Calculated properties

Experimentally, CeS2 (phase not stated) has a formation enthalpy of -153.9 kcal/mol (298 K).
Task: estimate the LAK result for cerium disulfide (CeS2) in Fm-3m.
Answer: energy of formation -2.12 eV/atom

Q: What does r²SCAN give for LiNaS4Sc2 in P3m1 (superlattice with a 1 + 1 repeat)?
A: The energy of formation is -2.01 eV/atom.

Q: What does PET-OMat-S (machine-learned potential) give for WMoRuRh in P4/mmm (2 + 2 superlattice)?
A: The energy of formation is -0.06 eV/atom.

Q: What does HSE give for MoNi3 in Pm-3m (remark: doubtful: it includes the strain energy of another functional's geometry)?
A: The energy of formation is 0.24 eV/atom.

Task: estimate the HSE06+D3(BJ) result for HfTiBr3Cl3 in P31m (1 + 1 superlattice) (remark: doubtful: it includes the strain energy of another functional's geometry).
Answer: energy of formation -1.79 eV/atom

In the lab, NaZnF3 (Pnma) shows a formation enthalpy of -1344 kJ/mol (powder, 298 K, solution calorimetry in nitric acid).
Task: estimate the WC result for post-perovskite NaZnF3 in Cmcm (remark: doubtful: it includes the strain energy of another functional's geometry).
Answer: energy of formation -2.75 eV/atom

Task: estimate the SevenNet-0 (machine-learned potential) result for IrPtW2 in P2/m (superlattice with a 4 + 4 repeat).
Answer: energy of formation -0.38 eV/atom

Q: What does GGA-PBEsol give for FeMgPd2 in Pmmm (remark: not the ground state)?
A: The energy of formation is -0.30 eV/atom.

Q: What does HSE give for Ag6HgInMg4 in P2_1/m (superlattice with a 2 + 2 repeat) (remark: doubtful: it includes the strain energy of another functional's geometry)?
A: The energy of formation is -0.19 eV/atom.

Q: What does revTPSS give for H2KO6RbS2 in P-1 (superlattice with a 2 + 2 repeat) (remark: doubtful: it includes the strain energy of another functional's geometry)?
A: The energy of formation is -1.35 eV/atom.

Q: What does GGA-PBEsol give for Ti2SiGe in Pmc21 (1 + 1 superlattice)?
A: The energy of formation is -0.75 eV/atom.

Q: What does r²SCAN give for P2Ru3 in P-3m1?
A: The energy of formation is -0.56 eV/atom.